## GaIn2Cd3Sb3S3 (Cm)
MACE-MPA-0 (machine-learned potential) results
S-wave velocity of the polycrystalline material: 1.826 km/s
θ_D from elastic constants: 195.8 K

## HgZn3SeTe3 (R3m), at 1 GPa
HSE06 results
calculated minimum direct energy gap: 0.746 eV

## Ga3BN2P2 (P-4m2)
BEEF-vdW results
average volume per atom: 13.9 A^3/atom

## C4BiSbO6 (Cm)
r²SCAN+D4 results
hole effective mass (harmonic mean over directions): 0.710 mₑ

## TlRu2Sc3 (P4/mmm), on the lattice of Sc3Ru2Al
rev-vdW-DF2 results
density of electronic states g(E) within roughly 0.2 eV on either side of the Fermi level: 0.420 states/eV per atom

## OsSi4P4 (P1), +3% uniaxial strain along [010], other dimensions held
TASK results
calculated energy band gap: 1.94 eV

## AlGaZnRu (F-43m)
PBEsol+DMFT results
largest long-lived d-shell local moment in the paramagnetic state: 0.114 μB
maximum instantaneous local moment of a d shell: 1.373 μB
quasiparticle mass renormalization: 1.110

## ordered AlP0.5Sb0.5 (Pmc21), +0.5% biaxial strain in the (001) plane
HSE06 results
calculated minimum direct energy gap: 1.448 eV

## ordered ZrZnAgIn0.5Al0.5 (P-4m2)
HSE12s+SOC results
density of electronic states g(E) within roughly 0.2 eV on either side of the Fermi level: 0.280 states/eV per atom

## Al3Ga3P2Sb4 (P3m1)
PET-OMat-S (machine-learned potential) results
average volume per atom: 26.9 A^3/atom

## rock-salt zirconium nitride, +1.6% biaxial strain in the (110) plane, other dimensions held
r2SCAN results
EPC constant λ: 0.919
mean free path of electrons at 300 K: 4.146 nm
lab value: unstrained ZrN (Fm-3m): electron–phonon coupling constant 0.627 (by McMillan's formula from the critical temperature)

## Au4Mo (R-3m)
MACE-MPA-0 (machine-learned potential) results
E_f: 0.15 eV per atom